Calculated properties

Rb3SbF6 (space group R3), +1% biaxial strain in the (0001) plane | r2SCAN | calculated band gap: 5.0 eV
B2 In1 O6 Tl1 (space group R-3, no. 148) | GW (G0W0@PBE) | calculated smallest direct gap: 3.808 eV
Ge2 O6 Sn1 Ti1 (space group Fm-3m, no. 225) | MACE-MPA-0 (machine-learned potential) (remark: without LO-TO splitting) | top optical phonon: 845 cm⁻¹
Po1 Zr1 (space group P6<sub>3</sub>/mmc, no. 194) | PET-MAD-S 1.6 (machine-learned potential) | volume: 26 Å³ per atom [experiment: volume 24.30 Å³/atom (diffraction)]
Co2GaGe (space group Fm-3m), +2.25% uniaxial strain along [111] | PET-OMat-S (machine-learned potential) | volume: 12 Å³ per atom
Au4 V1 (space group C2/m, no. 12), biaxial ε<sub>∥</sub> = +2%, (100) plane | PBEsol | net moment: 0.0 μB per atom [experiment: unstrained Au4 V1 (I4/m): saturation moment per atom 0.2 μB (approximate, one of several experimental values)]
Cu6 Mn1 Mo1 (space group P-6m2, no. 187) | r²SCAN+rVV10 (remark: not the ground state) | density of states within about 0.2 eV of the Fermi level: 0.553 states/eV per atom | spin polarisation near the Fermi level: -18.49 % | largest spin moment on one atom: 4.118 μB
NpH3 (space group P-3m1) | r2SCAN | calculated band gap: 0.0 eV